Simulation summary

* orthorhombic BaI$_2$: DFT (r2SCAN) unit cell dimension a 8.976 Å, b lattice parameter 5.360 Å, c-axis lattice parameter 10.778 Å [lab value: a = 8.922, b = 5.304, c = 10.695 Å (quoted from Brackett et al., on the paper's own axes)]
* millerite (NiS) in No. 160: r²SCAN+D3 (remark: D3 may have made this false) unit cell dimension a 9.452 Å, c-axis lattice parameter 3.115 Å [lab value: a = 9.616, c = 3.152 Å (millerite, 298 K, X-ray diffraction)]
* vysotskite (PdS) in P42/m: revTPSS unit cell dimension a 6.442 Å, c-axis lattice parameter 6.635 Å [lab value: a = 6.443, c = 6.623 Å (tetragonal)]
* β-MoMgO$_4$: B3LYP unit cell dimension a 10.367 Å, b lattice parameter 9.383 Å, c-axis lattice parameter 7.061 Å, lattice parameter β 106.45 deg
* Os$_2$Si$_3$ in No. 60: rVV10 unit cell dimension a 11.337 Å, b lattice parameter 9.090 Å, c-axis lattice parameter 5.669 Å [lab value: a = 11.094, b = 8.927, c = 5.551 Å (diffraction, on the paper's own axes)]
* hexagonal Mn$_5$Si$_3$: DFT (r2SCAN) unit cell dimension a 6.959 Å, c-axis lattice parameter 4.821 Å [lab value: a = 6.912, c = 4.812 Å]
* CsYTe3O8 in R-3: optB86b-vdW unit cell dimension a 7.332 Å, c-axis lattice parameter 28.979 Å [lab value: a = 7.377, c = 28.933 Å (298 K, diffraction)]
* Sn$_2$Ga$_2$S$_5$ in No. 33: HSEsol unit cell dimension a 12.369 Å, b lattice parameter 6.217 Å, c-axis lattice parameter 10.811 Å [lab value: a = 12.41, b = 6.22, c = 10.88 Å (diffraction, on the paper's own axes)]